Simulation summary

PBEsol gives Ge3Si6C [R3m] a volume of 18.8 Å³ per atom. PET-OMAD-S (machine-learned potential) predicts that Mg2IrRhZn4 [Amm2] has a volume of 16.1 Å³ per atom. SevenNet-0 (machine-learned potential) gives ordered In0.375Ga0.625As [R3m] (P = 1 GPa) a volume of 25.5 Å³ per atom. PET-OMAD-S (machine-learned potential) gives Pd4Cd3 [R-3] a volume of 16.3 Å³ per atom. rev-vdW-DF2 gives Cu2NCl [P-6m2] a volume of 15.8 Å³ per atom. r2SCAN gives GaVS4 [Pnc2] a volume of 17.9 Å³ per atom. As measured, unstrained Ta2O5 (Pmmm) has a volume of 12.73 Å³/atom (diffraction). HSE06 predicts that B-Ta2O5 [C2/c] (+1% biaxial strain in the (100) plane) has a volume of 12.2 Å³ per atom. PET-OMat-S (machine-learned potential) gives YbPd2 [Fd-3m] a volume of 18.5 Å³ per atom. HSE06 gives NaYSSe [R3m] a volume of 24.1 Å³ per atom. PBEsol gives PbRuO3 [Pnma] (P = 2 GPa) a volume of 11.9 Å³ per atom. vdW-DF2 gives AlO [Imm2] (-2% biaxial strain in the (010) plane) a volume of 15.2 Å³ per atom. As measured, unstrained CuSbS2 (Pnma) has a volume of 20.70 Å³/atom (diffraction). HSE06 predicts that chalcostibite CuSbS2 [Pnma] (uniaxially strained by -1.2% along [010]) has a volume of 20.8 Å³ per atom. SevenNet-0 (machine-learned potential) gives chalcopyrite MgSiAs2 [I-42d] (-1.5% biaxial strain in the (100) plane) a volume of 23.8 Å³ per atom. PBEsol gives ordered AlP0.5As0.5 [P1] a volume of 21.7 Å³ per atom. Experiment gives ScOF (P21/c) a volume of 11.46 Å³/atom (diffraction). HISS gives ScOF [R-3m] a volume of 10.7 Å³ per atom. PBEsol gives LaCoNb2O7Br [P4/mmm] (ε_biax = -0.75% in the (001) plane) a volume of 14.5 Å³ per atom. PBEsol gives MgSbTe2I [C2/m] a volume of 31.7 Å³ per atom. LDA predicts that tetradymite-type Bi2Te2Se [R-3m] has a volume of 31.2 Å³ per atom. Experimentally, C5FeO5 (C2/c) at ambient pressure has a volume of 16.01 Å³/atom (diffraction). r²SCAN+D3(BJ) gives C5FeO5 [C2/c] (P = 3 GPa) a volume of 12.8 Å³ per atom. PBEsol predicts that Be3ZnTe3S [R3m] (Cm order with 50% unlike pairs) has a volume of 21.3 Å³ per atom. HSE06 gives Ga2Al4N3P3 [Cm] (ε_biax = -1% in the (100) plane) a volume of 14.8 Å³ per atom. PBEsol gives Au3Sn [Pmmn] a volume of 18.5 Å³ per atom. r2SCAN gives ordered ZnSn0.5Ge0.5N2 [Pmn21] a volume of 12.4 Å³ per atom. LDA predicts that IrNi [I41/amd] has a volume of 12.1 Å³ per atom. Experiment gives unstrained MnSeO4 (Pnma) a volume of 13.39 Å³/atom (diffraction). r2SCAN gives MnSeO4 [Cmcm] (ε_biax = -0.75% in the (001) plane) a volume of 13.1 Å³ per atom. As measured, NbSe2 (P-6m2) has a volume of 22.24 Å³/atom (diffraction). r2SCAN gives NbSe2 [P42/mnm] a volume of 23.5 Å³ per atom. HSE06 gives Ru4Cu5Al3 [P3m1] a volume of 12.9 Å³ per atom. MACE-MPA-0 (machine-learned potential) predicts that Fe5CoNi2 [I4/mmm] (ε_biax = -1% in the (001) plane) has a volume of 11.5 Å³ per atom. PBEsol gives PtRhCo8 [P4/m] a volume of 11.3 Å³ per atom. When unstrained GaN (P63mc) is measured, the volume is 11.52 Å³/atom (diffraction). LDA gives cubic GaN (uniaxially strained by +1.6% along [110]) a volume of 11.6 Å³ per atom. PET-OMat-S (machine-learned potential) gives Pb5Se4Te [P-3m1] a volume of 38.2 Å³ per atom. PBEsol predicts that Zr2Pt6B [Fm-3m] has a volume of 15.3 Å³ per atom.